Within optB88-vdW, CoNiPd2 (Cm) is found to have a V/N of 13.2 Å³/atom.
19H-SiC (P3m1) was studied in r²SCAN, where its V/N equals 10.3 Å³/atom. Experimentally, it has a volume of 10.34 Å³/atom (diffraction).
hexagonal-diamond Ge ((0001)-plane biaxial strain: -2%) was studied in PBE+rVV10L, where its V/N equals 23.1 Å³/atom. Experiment gives unstrained Ge (Fd-3m) a volume of 22.64 Å³/atom (298 K, diffraction).
Within PBE+D3(BJ), Mo2Se8TaW (Pmm2) ((010)-plane biaxial strain: +1.5%) is found to have a V/N of 20.6 Å³/atom.
Within WC, AlC4SiZr6 (P-6m2) is found to have a V/N of 15.3 Å³/atom.
alpha-quartz O2Si (P3121) ((0001)-plane biaxial strain: -1.2%) was studied in PW91, where its V/N equals 12.5 Å³/atom. Experiment gives unstrained O2Si (P3121) a volume of 12.56 Å³/atom (diffraction).
BaO6SrZr2 (I-42m) was studied in rigid-ion Morse (force field), where its V/N equals 14.5 Å³/atom.
Within GGA-PBEsol, ordered Ge0.5Si0.5O2 (Fmmm) is found to have a V/N of 19.5 Å³/atom.
Nb2S5 (P2/m) (at 7.5 GPa) was studied in GGA-PBEsol, where its V/N equals 21.4 Å³/atom.
Within LDA, ordered CuSe0.5Te0.5 (P-6m2) (uniaxial strain ε = +1.6% along [0001]) is found to have a V/N of 18.2 Å³/atom.
HfWTi2O8 (Imm2) (-0.8% uniaxial strain along [010]) was studied in r²SCAN, where its V/N equals 11.2 Å³/atom.
trigonal LiNbO3 (uniaxial strain ε = +1.2% along [0001]) was studied in PET-MAD-S 1.6+D3(BJ) (machine-learned potential), where its V/N equals 10.4 Å³/atom. Measurements on unstrained LiNbO3 (R3c) find a volume of 10.62 Å³/atom (diffraction).
Within rev-vdW-DF2, Cr2PBr2I (Pmm2) (spins ferromagnetic) is found to have a V/N of 24.4 Å³/atom.
LiPSe2 (Cc) (+1.6% biaxial strain in the (100) plane) was studied in PET-OMAD-S (machine-learned potential), where its V/N equals 20.6 Å³/atom.
CdO3Ti (R3c) was studied in r²SCAN, where its V/N equals 11.3 Å³/atom. When CdO3Ti (Pna21) is measured, the volume is 11.03 Å³/atom (diffraction).
ordered Ta0.2Nb0.8N (R-3m) (at 12 GPa) was studied in GGA-PBE, where its V/N equals 10.4 Å³/atom.